Task: estimate the r2SCAN+D3 result for K2PdSe10 [Pbam].
Answer: volume 29.0 Å³ per atom

Measurements on Sb5O7I (P21/c) find a volume of 19.20 Å³/atom (diffraction).
Task: estimate the AM05 result for 2MC-Sb5O7I (remark: it relaxed far from the starting structure).
Answer: volume 19.9 Å³ per atom

Experimentally, SnO (P4/nmm) has a volume of 17.46 Å³/atom (diffraction).
Task: estimate the BEEF-vdW result for tetragonal SnO.
Answer: volume 19.9 Å³ per atom

Experiment gives GaAs (F-43m) a volume of 22.59 Å³/atom (diffraction).
Q: What does r²SCAN give for GaAs?
A: The volume is 22.8 Å³ per atom.

Q: What does PBE0 give for Pb3BiV3O12 [Cc]?
A: The volume is 16.9 Å³ per atom.

In experiments on PrFe4P12 (Im-3), the volume is 14.03 Å³/atom (diffraction).
Q: What does vdW-DF-cx give for filled skutterudite PrFe4P12?
A: The volume is 13.8 Å³ per atom.

Experimentally, IrAs2 (P21/c) has a volume of 17.34 Å³/atom (diffraction).
Q: What does r2SCAN0 give for iridarsenite (IrAs2) [P21/c]?
A: The volume is 17.2 Å³ per atom.

When Th7Rh3 (P63mc) is measured, the volume is 27.40 Å³/atom (diffraction).
Task: estimate the BEEF-vdW result for hexagonal Th7Rh3 [P63mc].
Answer: volume 27.8 Å³ per atom

In experiments on ZnSe (F-43m), the volume is 22.55 Å³/atom (diffraction).
Q: What does r²SCAN give for ZnSe?
A: The volume is 22.8 Å³ per atom.

As measured, HfMo2 (Fd-3m) has a volume of 17.93 Å³/atom (diffraction).
Q: What does OFR2 give for C15 HfMo2?
A: The volume is 17.6 Å³ per atom.

Experimentally, LiZnP (F-43m) has a volume of 16.08 Å³/atom (diffraction).
Task: estimate the HSEsol result for Nowotny–Juza LiZnP.
Answer: volume 15.3 Å³ per atom

Q: What does r2SCAN+D3 give for cubic perovskite LiBaF3?
A: The volume is 12.5 Å³ per atom.

As measured, Tm2ZnS4 (Pnma) has a volume of 23.21 Å³/atom (diffraction).
Q: What does RPBE give for orthorhombic Tm2ZnS4 [Pnma]?
A: The volume is 24.2 Å³ per atom.

Task: estimate the GGA-PBE result for pyrite-type ZnS2.
Answer: volume 18.0 Å³ per atom

Experiment gives FeB (Pnma) a volume of 8.23 Å³/atom (300 K, diffraction).
Task: estimate the r²SCAN result for β-FeB [Pnma].
Answer: volume 8.1 Å³ per atom

In experiments on P4S3 (Pnma), the volume is 24.29 Å³/atom (diffraction).
Task: estimate the r2SCAN+D3 result for α-P4S3.
Answer: volume 24.4 Å³ per atom